We ran DFT-HSE06 on a neutral Ti monovacancy (VTi) (site 3 of 3) in Zr₂Ti₃NbN₆ (Pm, no. 6) (simulation box of 24 atoms) and found that its density of states within about 0.4 eV of the Fermi level is 0.265 states/eV per atom.
When Co at the Fe position (CoFe) (site 2 of 4) in ordered Ta₀.₂₅Nb₀.₇₅Fe₂ (R3m, no. 160) (1 of 32 replaced) is calculated with DFT-PBEsol, the density of states within about 0.4 eV of the Fermi level is 1.327 states/eV per atom, the spin polarisation near the Fermi level is -4.98 %, the net spin moment of the cell is 26.54 μB and the largest spin moment on one atom is 1.088 μB.
We ran DFT-HSE06 on a neutral P monovacancy (VP) (site 1 of 2) in B₄P₃Sb (Amm2, no. 38) (64-atom supercell, referenced to the pure elements) (remark: doubtful: it includes the strain energy of another functional's geometry) and found that its formation energy is 2.7 eV.
When the (101) surface of ZrW4Mo5 (P4/mmm) (9.3 Å film) is calculated with HISS, the density of states within about 0.2 eV of the Fermi level is 0.616 states/eV per atom.
We ran DFT (LDA) on NaCl-type MnN (remark: not the ground state) and found that its density of states within about 0.4 eV of the Fermi level is 0.717 states/eV per atom, its spin polarisation near the Fermi level is -7.03 % and its largest spin moment on one atom is 2.772 μB. Experiment gives MnN (theta-MnN, tetragonally distorted NaCl type, I4/mmm) an ordered moment of 3.3 μB (for Mn, 300 K, neutron powder diffraction).
We ran SG4 on a neutral La monovacancy (VLa) (next to 4 Cl and 2 In) in La₄InCl₅ (P1̄, no. 2) (30-atom supercell, referenced to the pure elements) (remark: doubtful: it includes the strain energy of another functional's geometry) and found that its formation energy is 1.3 eV.
When the (110) surface of Y5Bi4Te (I4/m) (13.9 Å film) is calculated with PET-OMat-S (machine-learned potential), the surface energy is 0.7 J/m2.
We ran DFT-PBEsol on Sn at the In position (SnIn) (site 1 of 3) in PdIn₆ (P4/mmm, no. 123) (1 of 24 replaced) and found that its density of states within about 0.4 eV of the Fermi level is 0.475 states/eV per atom.
When the (110) surface of Y3Cu4Zn2 (C2/m) (7.8 Å film) is calculated with DFT-PBEsol, the work function is 3.6 eV.
When Sr at the Ca position (SrCa) in a sheet of CaHI (Sr doping level: 12.5%) is calculated with HSE12, the ionization potential is 7.4 eV.
We ran MS1 on neutral H at an interstitial site (Hᵢ) in Ag₄Al₃ (R3, no. 146) (simulation box of 28 atoms) and found that its density of states within about 0.4 eV of the Fermi level is 0.287 states/eV per atom.
We ran TASK on the RbScS₂(112̄0) surface (R3̄m, no. 166) (5.7 Å slab) and found that its electron affinity is 1.7 eV.
When HfCoAs (Pnma) is calculated with mBEEF (remark: doubtful: it includes the strain energy of another functional's geometry), the formation energy is -0.9 eV/atom.
We ran DFT-HSE06 on the (110) surface of YSc2Pd3 (P4/mmm) (4.7 Å film) and found that its calculated band gap is 0.0 eV.
We ran DFT-HSE06 on ScGaNb2O8 (P-1) and found that its calculated band gap is 4.9 eV.
We ran DFT-HSE06 on CaPb4Se5 (I4/m) and found that its volume is 29 Å³/atom.